DFT results

CuAgSi (P6<sub>3</sub>/mmc) by r2SCAN -> formation energy 0.26 eV per atom
Cs<sub>2</sub>P<sub>4</sub>O<sub>11</sub> (Fmm2) by HSEsol -> formation energy -2.29 eV per atom
TiGeO<sub>3</sub> (R-3) by r2SCANh -> formation energy -2.46 eV per atom
VBe<sub>2</sub>C<sub>2</sub> (P6<sub>3</sub>/mmc) by r2SCAN -> formation energy -0.31 eV per atom
M'-YTaO4 (P2/c) by r2SCANh -> formation energy -3.58 eV per atom; vs measured: formation enthalpy -2067 kJ/mol (M' monoclinic, powder, 298 K, oxide melt solution calorimetry with literature oxide enthalpies)
BiCd<sub>2</sub>BF<sub>4</sub> (I-42d) by HSE06 -> formation energy -1.97 eV per atom
Mg2Cu (Fddd) by r2SCAN -> formation energy -0.10 eV per atom; vs measured: formation enthalpy -26.4 kJ/mol (powder, solution calorimetry in liquid tin)
Bi<sub>2</sub>SnS<sub>4</sub> (Pnma) by HSE06 -> formation energy -0.36 eV per atom
IrIn<sub>2</sub> (Fddd) by r2SCAN -> formation energy -0.25 eV per atom
orthorhombic indium(II) sulfide by r2SCAN+rVV10 -> formation energy -0.71 eV per atom; vs measured: formation enthalpy -138 kJ/mol, or -0.715 eV/atom
YHf3S6 (C2/m) by r2SCAN+rVV10 -> formation energy -1.94 eV per atom
aluminum(III) oxide (Cmc2<sub>1</sub>) by r2SCAN -> formation energy -3.21 eV per atom; vs measured: Al2O3 (phase not stated): formation enthalpy -1676 kJ/mol (298.15 K)